Calculated properties

| formula | space group | system | method | remark | result | expt. |
|---|---|---|---|---|---|---|
| θ-MnN | I4/mmm | +3% uniaxial strain along [110] | r²SCAN+rVV10 | - | net magnetization 0.0 μ_B/atom | - |
| TiPtZnIn | F-43m | - | MACE-MPA-0 (machine-learned potential) | - | enthalpy of formation -0.4 eV atom⁻¹ | - |
| rhombohedral RhCdF6 | R-3 | - | HSE06 | - | maximum spin magnetic moment on a single atom 0.688 Bohr magnetons | - |
| tetragonal AlZr2Mg | P4/mmm | - | optPBE-vdW | - | density of states N(E) averaged over approximately E_F ± 0.2 eV 0.855 states/eV per atom; ⟨v_F⟩ 3.153 10⁵ m/s | - |
| hexagonal InNi2Al | P63/mmc | - | HSE06 | - | density of states N(E) averaged over approximately E_F ± 0.2 eV 0.309 states/eV per atom | - |
| TiTa7 | P4/mmm | - | HSE06 | - | enthalpy of formation 0.0 eV atom⁻¹ | - |
| tetragonal RhZrHf2 | P4/mmm | uniaxially strained by +0.8% along [110] | HSE06 | - | density of states N(E) averaged over approximately E_F ± 0.2 eV 0.695 states/eV per atom; ⟨v_F⟩ 4.215 10⁵ m/s; elastic strain energy 0.659 meV per atom; stress along the uniaxial loading direction (positive for tension) 1.277 GPa | - |
| trigonal MgBaO2 | P3121 | - | PBEsol+D3 | without LO-TO splitting | highest Γ-point phonon frequency 641 cm⁻¹ | - |
| monoclinic Bi3SbS3Te3 | Pm | - | TASK | - | calculated minimum direct band gap 1.041 eV | - |
| WC-type NbN | P-6m2 | - | PBEsol | - | frequency of the lowest Γ-point optical mode (negative values denote imaginary frequencies) 524.0 cm⁻¹ | - |
| MgTe | F-43m | on the lattice of MnTe | GW (G0W0@r²SCAN) | - | calculated VBM–CBM gap 4.1 eV | unstrained MgTe (F-43m): band gap 3.67 eV (2 K) |
| orthorhombic SO2Cl2 | Fdd2 | at 2 gigapascals | r²SCAN+D3(BJ) | without LO-TO splitting | highest Γ-point phonon frequency 1427 cm⁻¹ | - |
| tetragonal MgCr4 | I4/m | - | MACE-MPA-0 (machine-learned potential) | - | V/N 13 Å³/atom | - |
| FeCoNi3 | Cm | - | HSE06 | doubtful: the cell isn't fully relaxed | density of states N(E) averaged over approximately E_F ± 0.4 eV 0.409 states/eV per atom; spin polarization around the Fermi energy -45.91 %; maximum spin magnetic moment on a single atom 3.212 Bohr magnetons | - |
| tetragonal Ag4S3 | I41/amd | - | r2SCAN | without LO-TO splitting | highest Γ-point phonon frequency 356 cm⁻¹ | - |
| Be2SSe | P-4m2 | at 4.5 GPa | r2SCAN | - | lattice parameter along the a axis 3.496 Å; cell parameter along the c axis 4.939 Å; calculated density 3.550 g/cm³; mean NN distance 2.121 Å; distance from beryllium to the closest atom in its first coordination shell 2.102 Å; distance from beryllium to the furthest atom in its first coordination sphere 2.180 Å | - |
| orthorhombic Ti2GeSi | Pmma | - | r2SCAN | - | density of states N(E) averaged over approximately E_F ± 0.2 eV 0.364 states/eV per atom | - |
| trigonal In2NAs | P3m1 | - | GAM | - | density of states N(E) averaged over approximately E_F ± 0.4 eV 0.140 states/eV per atom | - |
| hexagonal SnPd | P63/mmc | - | r2SCAN | without LO-TO splitting | highest Γ-point phonon frequency 215 cm⁻¹ | - |
| TiTaSi2 | Immm | - | HSE06 | - | density of states N(E) averaged over approximately E_F ± 0.2 eV 0.329 states/eV per atom; ⟨v_F⟩ 7.163 10⁵ m/s | - |
| cubic IrNbMoTi | F-43m | lattice fixed to that of TiTaNbIr | r2SCAN | - | mean NN distance 2.758 Å; Mo-site bond length averaged over the 8 nearest neighbours 2.758 Å | - |
| tetragonal MgSO4 | I-4 | +1% [001] uniaxial strain, lateral dimensions fixed | LDA | - | calculated VBM–CBM gap 5.5 eV | - |
| hcp Ni | - | - | PBEsol | - | net magnetization 0.6 μ_B/atom | Ni (Fm-3m): saturation moment per atom 0.6 μB (bulk value) |
| trigonal La3GeS2 | P-3m1 | - | PET-OMAD-S (machine-learned potential) | - | frequency of the lowest Γ-point optical mode (negative values denote imaginary frequencies) 76.59 cm⁻¹ | - |
| monoclinic Ga3In2P4Sb | Cm | - | LDA | - | enthalpy of formation -0.3 eV atom⁻¹ | - |
| SbBr3 | P-1 | at 3 GPa | TPSSh | - | calculated minimum direct band gap 2.578 eV | - |
| cubic InIrFeZr | F-43m | - | PBEsol | - | bulk modulus B 197 GPa | - |
| tetragonal SnAlAgTe4 | I-4 | - | PBEsol | - | hole conductivity effective mass (directional harmonic mean) 0.175 m_e | - |
| orthorhombic ZnAg5 | Pmmm | - | HSE06 | - | density of states N(E) averaged over approximately E_F ± 0.2 eV 0.232 states/eV per atom | - |
| cubic GaAuTi | F-43m | - | WC | without LO-TO splitting | highest Γ-point phonon frequency 230 cm⁻¹ | - |
| tetragonal Mo2ZrB2 | I4/mmm | lattice fixed to that of ZrV2B2 | LDA+SOC | - | density of states N(E) averaged over approximately E_F ± 0.2 eV 0.288 states/eV per atom | - |
| tetragonal AuMoZr2 | P4/mmm | - | HSE06 | without LO-TO splitting | highest Γ-point phonon frequency 236 cm⁻¹ | - |